Computed values

crystal	symmetry	system	method	remark	maximum zone-center phonon frequency (no LO-TO splitting) [cm^-1]	expt.
ordered Ge0.375Si0.625	Cmm2	-	GFN1-xTB (tight binding)	without LO-TO splitting	435	-
PtSe2	-	two-dimensional crystal, +1% biaxial strain in its plane	SevenNet-0 (machine-learned potential)	without LO-TO splitting	166	-
NaAgSe	P4/nmm	-	PBE+D3(BJ)	without LO-TO splitting	188	-
Al2AsBi	R3m	-	PET-OMAD-S (machine-learned potential)	without LO-TO splitting	338	-
Bi2Te2S	-	two-dimensional crystal, +1.2% uniaxial strain along a shortest lattice vector	PET-OMat-S (machine-learned potential)	without LO-TO splitting	222	-
rock-salt LiCl	-	-1.6% uniaxial strain along [001]	PBEsol	without LO-TO splitting	247	LiCl (Fm-3m): highest zone-centre phonon = 201 cm⁻¹ (film, far-infrared transmission)
rock-salt YAs	Fm-3m	-	CHGNet 0.3.0 (machine-learned potential)	without LO-TO splitting	108	-
IrCo3Si4	R3	-	MACE-MPA-0 (machine-learned potential)	without LO-TO splitting	414	-
Mg4SnSiO8	F-43m	-	MACE-MPA-0+D3(BJ) (machine-learned potential)	without LO-TO splitting	775	-
ordered PbS0.5Se0.5	P3m1	-	r2SCAN	without LO-TO splitting	157	-
YScN2	C2/m	+1.6% uniaxial strain along [100], other dimensions held	PBEsol	without LO-TO splitting	600	-
MgGe2ZrO5	P3m1	-0.75% biaxial strain in the (0001) plane	rVV10	without LO-TO splitting	698	-
rutile TiO2	P4_2/mnm	+3% biaxial strain in the (100) plane	PET-MAD-S 1.6 (machine-learned potential)	without LO-TO splitting	761	unstrained TiO2 (rutile, P42/mnm): highest zone-centre phonon = 826 cm⁻¹ (single crystal, B2g mode)
SiGe	P-6m2	+1.6% biaxial strain in the (10-10) plane	GFN1-xTB (tight binding)	without LO-TO splitting	422	Si0.5Ge0.5 (diamond-type random alloy, Fd-3m): highest zone-centre phonon = 490 cm⁻¹ (film, 300 K, Raman scattering)
Al2TeSe	R3m	-	vdW-DF-C09	without LO-TO splitting	447	-
NiCuAl4	P4/mmm	-	SevenNet-l3i5 (machine-learned potential)	without LO-TO splitting	389	-
Al3As2Sb	I-4m2	-	PBEsol	without LO-TO splitting	365	-
Sc5AlN6	C2/m	-	PBEsol	without LO-TO splitting	685	-
L12 HfRh3	-	-2.4% biaxial strain in the (001) plane	rev-vdW-DF2	without LO-TO splitting	220	-
Ag6InSn	P4/mmm	-	PBEsol	without LO-TO splitting	154	-
wurtzite SiC	-	-1.5% uniaxial strain along [11-20], other dimensions held	SevenNet-l3i5 (machine-learned potential)	without LO-TO splitting	797	unstrained SiC (3-layer polytype, F-43m): highest zone-centre phonon = 795 cm⁻¹ (Raman)
1T-NbSe2	-	-1.5% biaxial strain in the (0001) plane, other dimensions held	r2SCAN+rVV10	without LO-TO splitting	317	-
NbMoS2Se2	P3m1	-	GFN1-xTB (tight binding)	without LO-TO splitting	355	-
antifluorite Rb2S	-	-	PBE	without LO-TO splitting	134	-